Simulation summary

Within LDA, an atomically thin sheet of Sb8Se6Te5S (+1% biaxial strain in its plane) is found to have a mean distance to the nearest neighbour of 2.732 Å, a height between the outermost atoms of 11.15 Å, a shortest distance from Te to its first shell of neighbours of 2.827 Å and a longest distance from Te to its first shell of neighbours of 3.306 Å. tetragonal ordered Zr0.5Hf0.5O2 [P-4m2] was studied in PBE, where its calculated band gap equals 4.26 eV. rhombohedral scandium gallium magnesium oxide ScGaMgO4 [R3m] (+4.5% biaxial strain in the (10-10) plane) was studied in PET-MAD-S 1.6 (machine-learned potential), where its volume equals 11.8 Å³ per atom. monoclinic WZrS2Se2 [Pm] was studied in PBE+D3(BJ), where its volume equals 20.5 Å³ per atom. hexagonal ReSeTe [P-6m2] was studied in PBE+D3(BJ), where its density of states within about 0.2 eV of the Fermi level equals 0.855 states/eV per atom, its spin polarisation near the Fermi level equals 13.39 % and its largest spin moment on one atom equals 0.536 μB. L12 Fe3Pt [Pm-3m] was studied in PBEsol, where its density of states within about 0.2 eV of the Fermi level equals 1.154 states/eV per atom, its spin polarisation near the Fermi level equals -35.65 %, its shear modulus (Hill average) equals 62.14 GPa, its Young's modulus (Hill average) equals 167.5 GPa, its elastic constant C11 equals 220.8 GPa and its elastic constant C12 equals 164.9 GPa. monoclinic yttrium indium aluminum nitride YInAlN3 [C2/m] was studied in PET-OMAD-S (machine-learned potential), where its energy of formation equals -0.83 eV per atom. Within HSE06@PBE, orthorhombic indium aluminum antimonide InAl2Sb3 [Imm2] is found to have a calculated smallest direct gap of 1.493 eV. GeBi4Te7 [P-3m1] (at 6 GPa) was studied in rVV10, where its volume equals 30.9 Å³ per atom. tetragonal yttrium oxide Y2O3 [P-42_1c] (+1.6% biaxial strain in the (110) plane) was studied in PBEsol, where its energy relative to the unstrained cell equals 3.126 meV/atom and its mean in-plane stress, positive in tension equals 1.965 GPa. tetragonal ordered ZnSe0.5S0.5 [P-4m2] (+2% biaxial strain in the (001) plane) was studied in PBEsol, where its volume equals 21.1 Å³ per atom. Within r²SCAN, trigonal intermetallic AgIn [P-3m1] is found to have a lattice constant a of 3.200 Å, a lattice constant c of 9.589 Å, a density of 8.698 g/cm³, a mean distance to the nearest neighbour of 2.915 Å, a shortest distance from Ag to its first shell of neighbours of 2.846 Å and a longest distance from Ag to its first shell of neighbours of 3.200 Å. Within LDA, rhombohedral Ge2Sb2Te5 [R3m] is found to have an energy of formation of -0.08 eV per atom. Experimentally, Ge2Sb2Te5 (layered tetradymite-like, P-3m1) has a formation enthalpy of -96.16 kJ/mol (298 K, silver-saturated, extrapolated from 455-505 K, EMF of galvanic cells). tetragonal barium lead tin oxide Ba2PbSnO6 [P4/mmm] (-1.5% biaxial strain in the (001) plane) was studied in PBE, where its volume equals 15.3 Å³ per atom. Within PBE, monoclinic titanium vanadium tungsten germanide TiVWGe6 [P2] (+2.4% uniaxial strain along [010]) is found to have a density of states within about 0.2 eV of the Fermi level of 0.495 states/eV per atom, an energy relative to the unstrained cell of 8.542 meV/atom and a uniaxial stress, positive in tension of 7.316 GPa. rutile GeO2 [P42/mnm] (+0.8% uniaxial strain along [100]) was studied in rigid-ion Morse (force field), where its volume equals 9.4 Å³ per atom. Experiment gives unstrained GeO2 (P42/mnm) a volume of 9.23 Å³/atom (diffraction). Within PET-OMAD-S (machine-learned potential), Zr2Si4C3Ge3 [P3m1] (remark: without LO-TO splitting) is found to have a top optical phonon of 712 cm⁻¹. orthorhombic sodium iron oxide Na3FeO4 [Pmn2_1] (+0.8% biaxial strain in the (001) plane) was studied in LDA, where its lattice constant a equals 8.885 Å, its lattice constant b equals 4.681 Å, its lattice constant c equals 4.607 Å, its density equals 3.273 g/cm³, its mean distance to the nearest neighbour equals 1.920 Å and its shortest distance from O to its first shell of neighbours equals 1.686 Å. rhombohedral PdCoOS [R3m] (-2.4% uniaxial strain along [0001]) was studied in PET-OMat-S (machine-learned potential), where its energy relative to the unstrained cell equals 8.915 meV/atom and its uniaxial stress, positive in tension equals -8.998 GPa. Within GFN1-xTB (tight binding), cubic ordered Si0.625Ge0.375 [P-43m] (-1.5% uniaxial strain along [110]) is found to have a lowest optical phonon at the zone centre (negative if imaginary) of 78.23 cm⁻¹. Within rev-vdW-DF2, h-BN (-1% uniaxial strain along [11-20]) is found to have an energy relative to the unstrained cell of 2.398 meV/atom and a uniaxial stress, positive in tension of -8.529 GPa. trigonal magnesium zinc oxide Mg2ZnO3 [P-3m1] (+1% uniaxial strain along [0001]) was studied in LDA, where its energy relative to the unstrained cell equals 0.894 meV/atom and its uniaxial stress, positive in tension equals 3.104 GPa. monoclinic Mg4HfSiO8 [C2/m] (+2% uniaxial strain along [010]) was studied in PBE, where its longest distance from O to its first shell of neighbours equals 2.121 Å and its mean transverse strain equals -0.567 %. Within PBE, orthorhombic iron platinum nickel boride Fe2PtNiB2 [Fmm2] is found to have an energy of formation of -0.16 eV per atom. Within PBE, trigonal Ga4N2PAs [P3m1] (+1.5% uniaxial strain along [0001]) is found to have a volume of 16.8 Å³ per atom. orthorhombic calcium scandium tantalum oxide Ca2ScTaO6 [Amm2] was studied in MACE-MPA-0 (machine-learned potential), where its volume equals 13.5 Å³ per atom. tetragonal intermetallic LuMn4Al8 [I4/mmm] (+3.6% shear strain between [110] and [001]) was studied in PBE, where its density of states within about 0.4 eV of the Fermi level equals 0.643 states/eV per atom. MgZnO2 [P3m1] was studied in PBE, where its density equals 4.114 g/cm³ and its mean distance to the nearest neighbour equals 1.996 Å. Within vdW-DF-cx, orthorhombic tungsten titanium oxide WTiO4 [Pmn2_1] is found to have a volume of 10.8 Å³ per atom. Within PBEsol, orthorhombic InGa2PAs2 [Imm2] (-3% biaxial strain in the (001) plane, other dimensions held) is found to have a mean distance to the nearest neighbour of 2.398 Å, a shortest distance from Ga to its first shell of neighbours of 2.342 Å and a longest distance from Ga to its first shell of neighbours of 2.412 Å. Within PBE, an atomically thin sheet of ordered W0.5Mo0.5S2 (+1.5% uniaxial strain in its plane, at right angles to a shortest lattice vector, other dimensions held) is found to have an ionization potential of 5.79 eV. Within PBE+D3(BJ), WPCl [P-6m2] is found to have a density of 8.204 g/cm³, a mean distance to the nearest neighbour of 2.503 Å, a lattice constant a of 3.009 Å, a lattice constant c of 12.92 Å and a mean distance from the Cl site to its 3 nearest neighbours of 2.523 Å.